GGA-PBEsol run on Mn2SeTe (Cm) finished: lattice constant a = 7.148 Å, lattice constant b = 4.219 Å, lattice constant c = 7.060 Å, density = 5.164 g/cm³, mean distance to the nearest neighbour = 2.501 Å, β of the conventional cell = 107.1 °
LDA run on Zn3LaPAs2 (P-6m2, no. 187), on the lattice of YZn3PAs2 (remark: doubtful) finished: density of states within about 0.2 eV of the Fermi level = 0.020 states/eV per atom
GGA-PBE run on ScInN2 (P4/mmm) finished: formation energy = -0.72 eV/atom
GGA-PBEsol run on Al5Cu4Pt3 (Cmm2, no. 35) finished: density = 9.623 g/cm³, mean distance to the nearest neighbour = 2.444 Å, lattice constant a = 4.539 Å, lattice constant b = 8.937 Å, lattice constant c = 8.288 Å, mean distance from the Pt site to its first shell of neighbours = 2.543 Å
r²SCAN run on W2MoReS8 (P-6m2) finished: density of states within about 0.4 eV of the Fermi level = 0.242 states/eV per atom
PBE+D3(BJ) run on HgSrPBr (Pmm2, no. 25), -1% uniaxial strain along [010] finished: lowest optical phonon at the zone centre (negative if imaginary) = 42.20 cm⁻¹
MACE-MPA-0 (machine-learned potential) run on Al8P7Sb (R3m) finished: lowest optical phonon at the zone centre (negative if imaginary) = 41.15 cm⁻¹
MACE-MPA-0 (machine-learned potential) run on Al8MoLa2 (P4/mmm, no. 123) finished: elastic constant C44 = 59.71 GPa
LDA run on ZnTe (F-43m), +2.4% biaxial strain in the (001) plane finished: volume = 27.2 Å³/atom; vs lab value: unstrained ZnTe (F-43m): volume = 28.08 Å³/atom (diffraction)
PET-MAD-S 1.6 (machine-learned potential) run on Ti3Zr2N5 (R-3m, no. 166), +1% biaxial strain in the (0001) plane, other dimensions held finished: energy relative to the unstrained cell = 3.408 meV/atom, mean in-plane stress, positive in tension = 5.030 GPa
GGA-PBEsol run on C, sheet, +1.5% biaxial strain in its plane finished: mean distance to the nearest neighbour = 1.442 Å, height between the outermost atoms = 0.000 Å, shortest distance from C to its first shell of neighbours = 1.442 Å, longest distance from C to its first shell of neighbours = 1.442 Å
MACE-MPA-0 (machine-learned potential) run on aluminium diboride (P6/mmm, no. 191) finished: volume = 8.4 Å³/atom